First-principles data

Task: estimate the PET-OMAD-S (machine-learned potential) result for PbZrO2Se (P4mm) (-2% biaxial strain in the (100) plane).
Answer: atomic volume 18.7 Å3/atom

Q: What does r²SCAN give for Sc₃AlN₄ (P2₁/m)?
A: The unit cell dimension a is 5.402 Å, the b is 3.113 Å, the length of lattice vector c is 10.32 Å, the crystal density is 4.231 g/cm^3, the mean nearest-neighbor separation is 2.170 Å and the angle between the a and c axes of the conventional cell is 99.69 degrees.

Q: What does LDA give for tetragonal YOCl (P4/nmm)?
A: The average high-frequency dielectric constant is 4.447, the isotropically averaged refractive index n(λ → ∞) is 2.109 and the Δn (n_e − n_o) is -0.061.

As measured, MgSe (phase not stated) has a refractive index of 2.42 (at 589 nm). As measured, MgSe (rock-salt, Fm-3m) has an electronic permittivity of 5.95.
Task: estimate the PBE result for wurtzite MgSe (P6₃mc).
Answer: min. optical phonon freq. at Γ (imag. as negative) 57.32 cm-1, average high-frequency dielectric constant 4.636, isotropically averaged refractive index n(λ → ∞) 2.153 and Δn (n_e − n_o) 0.025

Q: What does PBEsol give for beta-LiAl (remark: without LO-TO splitting)?
A: The highest-frequency Γ mode without LO–TO splitting is 370 cm-1.

Task: estimate the r2SCAN+rVV10 result for YGaInN₃ (P3m1).
Answer: electron effective mass 0.17 m_0

Q: What does PBE give for Sc₃InN₄ (C2/m) (C2/m order with 46% unlike pairs)?
A: The energy relative to the C2/m ordering with 42% unlike pairs is 7.841 meV atom⁻¹.

Q: What does PET-OMat-S (machine-learned potential) give for Mn₃Rh₃Sn₂ (P4mm)?
A: The G_H is 51.94 GPa, the Hill-averaged Young's modulus is 132.1 GPa, the single-crystal elastic constant C11 is 139.0 GPa, the single-crystal elastic constant C12 is 54.12 GPa, the single-crystal elastic constant C13 is 87.84 GPa and the single-crystal elastic constant C33 is 141.6 GPa.

Task: estimate the PBE result for TiV3O6 (R3m).
Answer: unit cell dimension a 6.089 Å, length of lattice vector c 18.63 Å, crystal density 2.470 g/cm^3 and mean nearest-neighbor separation 1.772 Å

Task: estimate the r²SCAN result for GeBi₃SbSe₇ (P3m1).
Answer: electron effective mass 0.16 m_0

Q: What does r2SCAN+D4 give for MgAu₂SiS₄ (Pmn2₁)?
A: The atomic volume is 21.3 Å3/atom.

Q: What does SevenNet-l3i5 (machine-learned potential) give for Cd₂SeTe (P2)?
A: The G_H is 13.50 GPa and the Hill-averaged Young's modulus is 36.85 GPa.

Q: What does LDA give for ZrNb₃Si₄ (Pmm2)?
A: The ΔH_f is -0.44 eV/atom.

Task: estimate the r²SCAN result for Cd2ZnN2 (I4/mmm).
Answer: DOS near E_F (about ±0.2 eV) 0.079 states/eV per atom

Task: estimate the PBE result for Fe2OTe (R-3m) (remark: not the ground state).
Answer: DOS near E_F (about ±0.2 eV) 0.747 states/eV per atom, Fermi velocity averaged over the Fermi surface 2.795 10⁵ m/s, spin polarisation in the vicinity of the Fermi level -48.55 % and largest local spin magnetic moment μ_spin 2.851 Bohr magnetons

Q: What does RPBE give for NbW₃S₈ (P-6m2) (+2% uniaxial strain along [0001], other dimensions held)?
A: The DOS near E_F (about ±0.4 eV) is 0.188 states/eV per atom.

Task: estimate the PET-OMat-S (machine-learned potential) result for BaCuHfO₄ (I4mm) (remark: without LO-TO splitting).
Answer: highest-frequency Γ mode without LO–TO splitting 616 cm-1

Task: estimate the revPBE result for Cr₄N (P-43m).
Answer: computed band gap E_g 0.00 eV

Task: estimate the PBEsol result for LiAsF6 (R-3).
Answer: atomic volume 12.0 Å3/atom

Measurements on MgCNi3 (Pm-3m) find a bulk modulus of 156.9 GPa (powder, synchrotron XRD in a diamond anvil cell to 32 GPa).
Q: What does PBE give for perovskite MgCNi₃?
A: The bulk modulus is 179 GPa.

Q: What does HSE06 give for Sn5SiGe6 (P31m) (+3% shear strain between [1-100] and [11-20]) (remark: doubtful: the step to a band edge, which was taken from another method's bands, may not hold here)?
A: The computed band gap E_g is 0.00 eV.

Task: estimate the rev-vdW-DF2 result for 2H-WTe₂.
Answer: atomic volume 25.5 Å3/atom

Q: What does PET-OMat-S (machine-learned potential) give for HfZr₂TiO₈ (C222) (-1.6% uniaxial strain along [001])?
A: The atomic volume is 13.7 Å3/atom.

Q: What does SevenNet-l3i5 (machine-learned potential) give for In3AlO6 (R3)?
A: The ΔH_f is -1.88 eV/atom.